cubic magnesium silicide (Mg2Si) [Fm-3m, #225] by PBE0 -> calculated bandgap energy 1.18 eV [experiment: band gap 0.78 eV (0 K)]
L12 Ag3Au [Pm-3m, #221] by DFT-PBEsol -> E_form -0.05 eV atom⁻¹
rutile GeO2 [P42/mnm] by HSE06@PBE -> calculated minimum direct band gap 3.409 eV [experiment: band gap 4.68 eV (rutile, 10 K, optical absorption)]
trigonal SSeZn2 [P3m1, #156], under biaxial strain of -0.5% in the (0001) plane by HSE06@PBE -> calculated minimum direct band gap 2.645 eV
orthorhombic MoN2Nb [Pmm2, #25] by DFT-PBEsol -> E_form -0.93 eV atom⁻¹
LuS [Fm-3m], on the lattice of ScS by DFT-PBEsol -> resistivity ρ at 300 K 12.6 μΩ cm
hexagonal GeTa [P6_3/mmc, #194] by DFT-PBEsol (remark: without LO-TO splitting) -> highest optical phonon frequency at Γ 302 cm^-1
NbRuPtIr [P4mm] by DFT (LDA) -> E_form -0.20 eV atom⁻¹
tetragonal AgIr [P4/mmm, #123] by DFT (LDA) (remark: doubtful: the cell and its end members may not have kept one structure) -> mixing enthalpy (reference states: Ir and Ag, both in space group Fm-3m) 594.5 meV per atom
tetragonal CdSe2Zn [P-4m2, #115] by DFT-r2SCAN -> E_form -0.79 eV atom⁻¹
cubic La3NY [Pm-3m, #221] by DFT-r2SCAN -> average volume per atom 28.8 Å3/atom
trigonal As2SZr2 [P-3m1, #164] by DFT-PBE (remark: doubtful: the gap is so narrow that the bands may be inverted) -> directional harmonic mean hole mass ⟨1/m_h*⟩⁻¹ 0.224 m0
tetragonal silicon disulfide [I-42d, #122], under biaxial strain of -1.5% in the (001) plane by DFT-PBEsol -> isotropic aggregate V_S 2.875 km s⁻¹, θ_D^el 341.0 K
tetragonal AsGa4PSb2 [I-42m, #121] by DFT-PBEsol -> lowest optical phonon frequency at Γ (imaginary shown as negative) 64.18 cm^-1
rhombohedral NaO2Rh [R-3m, #166] by DFT-PBE (remark: without LO-TO splitting) -> highest optical phonon frequency at Γ 557 cm^-1
cubic CaSr3 [Pm-3m, #221] by DFT-PBEsol -> incompressibility 13 GPa
Y3PbS4 [Pm-3m] by DFT-PBEsol -> isotropic aggregate V_P 5.010 km s⁻¹, isotropic aggregate V_S 2.729 km s⁻¹, θ_D^el 325.1 K
cubic AlIn [Fd-3m, #227] by DFT (LDA) -> electronic DOS in a window of about ±0.2 eV centered on the Fermi energy 0.468 states/eV per atom
rhombohedral BrO3Rb [R3m, #160] by PET-OMAD-S (machine-learned potential) -> average volume per atom 17.8 Å3/atom
chalcopyrite zinc germanium phosphide by DFT-PBEsol (remark: without LO-TO splitting) -> highest optical phonon frequency at Γ 386 cm^-1 [experiment: highest zone-centre phonon 399 cm⁻¹ (optical phonon spectroscopy)]
NiAs-type zirconium monotelluride by vdW-DF-cx (remark: doubtful) -> Fermi-surface average of v_F 3.122 10⁵ m/s
rhombohedral B6Mo2Ta [R-3m, #166] by DFT-PBE -> E_form -0.42 eV atom⁻¹
MoCoRhCu [I-4m2] by DFT-PBEsol -> direction-averaged resistivity scaling figure of merit (ρ_0λ) 9.137 10⁻¹⁶ Ω m², in-plane ρ_0 × λ (⊥ c) 7.369 10⁻¹⁶ Ω m², ρλ product along [001] 17.56 10⁻¹⁶ Ω m², Voigt-Reuss-Hill Poisson ratio ν_VRH 0.340, isotropic aggregate V_P 6.000 km s⁻¹, isotropic aggregate V_S 2.955 km s⁻¹
hexagonal Mo3N4Nb [P-6m2, #187] by DFT-PBEsol -> elastic stiffness c33 782.0 GPa, elastic stiffness c44 252.4 GPa, Voigt-Reuss-Hill Poisson ratio ν_VRH 0.236, isotropic aggregate V_P 8.687 km s⁻¹, isotropic aggregate V_S 5.103 km s⁻¹, θ_D^el 781.4 K